DFT results

r²SCAN predicts that SrAlSnH (P3m1, no. 156) has a bulk modulus of 45 GPa. PET-OMAD-S (machine-learned potential) gives Sn₂Ge₅S₇ (C2/m, no. 12) a bulk modulus of 57 GPa. In experiments on TaC (Fm-3m), the bulk modulus is 330 GPa. GGA-PBE gives rock-salt TaC (Fm-3m) a bulk modulus of 326 GPa. DFT-LDA predicts that CdI2-type MgI₂ has a bulk modulus of 20 GPa. PET-OMat-S (machine-learned potential) predicts that TiNiGeSi (Pmn2₁, no. 31) has a bulk modulus of 132 GPa. As measured, GeSe0.5Te0.5 (alloy, R3m) has a bulk modulus of 43 GPa (synchrotron powder XRD in a diamond anvil cell). PET-OMat-S (machine-learned potential) gives ordered GeSe₀.₅Te₀.₅ (R3̄m, no. 166) a bulk modulus of 52 GPa. EAM (force field) gives L10 NiCu a bulk modulus of 145 GPa. GGA-PBEsol gives Fe₂Co₃Pd₃ (Fmmm, no. 69) a bulk modulus of 207 GPa. DFT-LDA predicts that Li₃Ag (Fm3̄m, no. 225) has a bulk modulus of 33 GPa. When Cu (Fm-3m) is measured, the bulk modulus is 139 GPa (fcc, synchrotron powder XRD under pressure). r²SCAN gives Cu (Fm-3m) a bulk modulus of 162 GPa. SevenNet-l3i5+D3(BJ) (machine-learned potential) gives ordered Mg₀.₂₅Cd₀.₅Hg₀.₂₅S (Cm, no. 8) a bulk modulus of 56 GPa. r²SCAN predicts that HfTaC₂ (P4/mmm, no. 123) has a bulk modulus of 297 GPa.